First-principles data

- cubic RbSnBr3 (rubidium tin bromide) (Pm-3m, no. 221): PET-OMAD-S (machine-learned potential) V/N 37.9 Å^3/atom
- rhombohedral Hg2Nb3Zr3 (R32, no. 155), 1 + 1 superlattice: SevenNet-0 (machine-learned potential) V/N 20.4 Å^3/atom
- δ-NbNi3: SCAN V/N 11.9 Å^3/atom; vs experiment: volume = 12.32 Å³/atom (diffraction)
- hexagonal C6Nb5Ta (P-62m, no. 189): DFT-r2SCAN V/N 11.2 Å^3/atom
- CoCuIn (P3m1): SevenNet-0 (machine-learned potential) V/N 14.9 Å^3/atom
- CaC2-type barium peroxide: SevenNet-0 (machine-learned potential) V/N 17.4 Å^3/atom; vs experiment: volume = 16.33 Å³/atom (diffraction)
- L10 PdPt (P4/mmm), 1 + 1 superlattice: DFT-PBEsol V/N 14.7 Å^3/atom
- hexagonal TaC (tantalum monocarbide) (P-62m, no. 189): LAK V/N 12.4 Å^3/atom; vs experiment: TaC (Fm-3m): volume = 11.04 Å³/atom (diffraction)
- bulk Janus 3R-MoSSe: PET-OMat-S+D3(BJ) (machine-learned potential) V/N 18.5 Å^3/atom
- zinc-blende GaP (F-43m): PET-OMAD-S (machine-learned potential) V/N 20.1 Å^3/atom; vs experiment: volume = 20.24 Å³/atom (diffraction)
- tetragonal Ag2CuLiTi4 (P4mm, no. 99), 1 + 1 superlattice: DFT-PBE V/N 16.7 Å^3/atom
- tetragonal GeMg4Si (P4/mmm, no. 123), 1 + 1 superlattice: MS2 V/N 21.3 Å^3/atom